Computed values

Formula & Symmetry & Theory & Mean electron mass [m_e] & lab value \\
\hline
Cd3ZnGe4O12 & R3 & r2SCAN & 0.24 & - \\
rock-salt AgBr & Fm-3m & r²SCAN+rVV10 & 0.22 & electron mass = 0.215 m_e \\
Sr2CuZn2P3 & P63/mmc & r2SCAN & 0.56 & - \\
orthorhombic NbTaSe2Cl2 & Pmn2_1, #31 & r2SCAN & 0.93 & - \\
MgZn2N2 & P-3m1 & r2SCAN & 0.12 & - \\
monoclinic In2YNa3O6 & C2/m, #12 & r2SCAN & 0.36 & - \\
trigonal MgAgLiS2 & P3m1, #156 & r2SCAN & 0.23 & - \\
monoclinic Bi2Au2CuK3 & C2/m, #12 & r²SCAN+rVV10 & 0.22 & - \\
trigonal MgCu2Te2 & P-3m1, #164 & r²SCAN+rVV10 & 0.21 & - \\
rhombohedral BiI3 & R-3, #148 & r²SCAN+D4 & 0.94 & - \\
cubic CdRbBO3 & P2_13, #198 & r2SCAN & 0.41 & - \\
monoclinic BiCsO2 & C2/c, #15 & r2SCAN & 0.99 & - \\
rhombohedral WTeO6 & R-3, #148 & r2SCAN & 0.63 & - \\
cubic TiPbO3 & Pm-3m, #221 & r2SCAN & 0.75 & - \\
AuBr & Cmme & r2SCAN & 0.59 & - \\
orthorhombic AuTe2Br & Cmcm, #63 & r²SCAN+rVV10 & 0.30 & - \\